Calculations on In4NP2Bi in P3m1 with PET-MAD-S 1.6 (machine-learned potential) yield a shear modulus (Hill average) of 17.24 GPa, a Young's modulus (Hill average) of 47.28 GPa, an elastic constant C11 of 84.00 GPa, an elastic constant C12 of 48.11 GPa, an elastic constant C13 of 43.78 GPa and an elastic constant C33 of 114.9 GPa.

Experimentally, SnSe2 (P-3m1) has a formation enthalpy of -121.34 kJ/mol. With r2SCAN+D3(BJ), we obtain for tin selenide (SnSe2) in R-3m a formation energy of -0.44 eV/atom.

Calculations on MgTiPdIn intermetallic in F-43m with hybrid DFT (HSE06) yield a bulk modulus of 103 GPa.

With r2SCAN+SOC, we obtain for cesium tin phosphide (Cs2SnP2) in Ibam a formation energy of -0.52 eV/atom.

With PBEsol+DMFT, we obtain for ScSbFe2O6 in R3 (remark: not the ground state) a largest lasting moment of a d shell in the paramagnet of 3.858 μB and a largest instantaneous moment of a d shell of 3.879 μB.

Calculations on AgMgRhH6 in F-43m with r2SCAN+SOC yield a formation energy of -0.15 eV/atom.

With DD-r2SCANH, we obtain for Fr2AsIBr4 in I4mm (in the Fr2PIBr4 lattice) a calculated smallest direct gap of 4.454 eV.

Measurements on InVO4 (Cmcm) find a volume of 13.53 Å³/atom (diffraction). With PET-OMAD-S (machine-learned potential), we obtain for InVO4 in Cmcm a volume of 13.6 Å³/atom.

Experimentally, GaN (P63mc) has a volume of 11.52 Å³/atom (diffraction). Calculations on zinc-blende GaN with PET-OMat-S (machine-learned potential) yield a volume of 11.8 Å³/atom.

Calculations on SrCaZnGa intermetallic in F-43m with AM05 (remark: doubtful) yield a mean Fermi velocity of 5.708 10⁵ m/s.

Calculations on Ag5Sn in P-62m (+1% biaxial strain in the (0001) plane) with vdW-DF-cx yield a density of states within about 0.2 eV of the Fermi level of 0.322 states/eV per atom.

Calculations on sodium lithium cadmium oxide (NaLiCdO2) in C2/m with DFT-PBEsol yield a shear modulus (Hill average) of 22.22 GPa, a Young's modulus (Hill average) of 58.68 GPa, a Poisson's ratio (Hill average) of 0.320, a longitudinal speed of sound in a polycrystal of 4.334 km/s and a transverse speed of sound in a polycrystal of 2.229 km/s.

With N12, we obtain for VAu intermetallic in P4/nmm (remark: doubtful; without LO-TO splitting) a highest zone-center phonon frequency of 267 cm-1.

With DFT (LDA), we obtain for Ti3Ag5 intermetallic in Amm2 (remark: doubtful: it includes the strain energy of another functional's geometry) an energy of mixing from Ti and Ag in the P63/mmc structure of 66.25 meV/atom.

With hybrid DFT (HSE06), we obtain for Nb4Se3S in P-6m2 (P = 15 GPa) a lowest optical phonon at the zone centre (negative if imaginary) of 91.23 cm⁻¹.

Calculations on niobium molybdenum germanide (NbMoGe4) in C2/m with SevenNet-0 (machine-learned potential) yield a lowest optical phonon at the zone centre (negative if imaginary) of 16.17 cm⁻¹.

Calculations on NiCuAl intermetallic in Cmcm (-1.2% equibiaxial strain in (010)) with DFT (r2SCAN) yield a volume of 11.5 Å³/atom.

Calculations on CsRbLi2Zn2O4 in C222 (+1% uniaxial strain along [001]) with DFT-PBEsol (remark: without LO-TO splitting) yield a highest zone-center phonon frequency of 541 cm-1.

Calculations on rubidium potassium oxide (RbKO2) in C2/c (under uniaxial strain of +1.5% in the [001] direction) with PET-MAD-S 1.6+D3(BJ) (machine-learned potential) yield an energy relative to the unstrained cell of 0.345 meV/atom and a uniaxial stress, positive in tension of 0.348 GPa.

Calculations on K2GaH5 in P4/mmm with BLYP yield a mean electronic relative permittivity of 3.360 and a long-wavelength refractive index (mean over directions) of 1.833.

Calculations on LaFeGa5 intermetallic in P4/mmm with DFT (r2SCAN) (remark: not the ground state; doubtful) yield a volume of 18.6 Å³/atom.

Calculations on GaAl2InP2Sb2 in Pm with PET-OMAD-S (machine-learned potential) yield a lowest optical phonon at the zone centre (negative if imaginary) of 43.63 cm⁻¹.

Calculations on LaCu2In3 in P6/mmm with SG4 yield a lowest optical phonon at the zone centre (negative if imaginary) of 31.44 cm⁻¹.

Calculations on InCu2BS4 in I-4 with DFT-PBEsol (remark: without LO-TO splitting) yield a highest zone-center phonon frequency of 596 cm-1.

Calculations on WHf3S8 in P-6m2 with r2SCAN+D3(BJ) yield a formation energy of -1.42 eV/atom.

With r2SCAN+D3(BJ), we obtain for Bi2Au2O2SSe in P4mm a mean electron effective mass of 0.26 m_e.

With MACE-MPA-0 (machine-learned potential), we obtain for GeP2 in Pa-3 (P = 4 GPa) a lowest optical phonon at the zone centre (negative if imaginary) of 96.92 cm⁻¹.

Calculations on Pd2PtIn3 intermetallic in P-3m1 with HSE12s yield a calculated band gap of 0.00 eV.

Calculations on CdCu2SiSe2Te2 in Fmm2 with PBEsol0 yield a calculated smallest direct gap of 1.847 eV.

With DFT-PBEsol, we obtain for cesium sodium zinc antimonide (CsNaZn2Sb2) in P-3m1 a bulk modulus of 27 GPa.

With optB86b-vdW, we obtain for ZrNbAl4 intermetallic in F-43m (-0.5% equibiaxial strain in (001)) a density of states within about 0.2 eV of the Fermi level of 0.382 states/eV per atom, an energy relative to the unstrained cell of 0.798 meV/atom and a mean in-plane stress, positive in tension of -1.503 GPa.

Calculations on potassium fluoride (KF2) in I4/mmm with DFT-PBEsol (remark: without LO-TO splitting) yield a highest zone-center phonon frequency of 431 cm-1.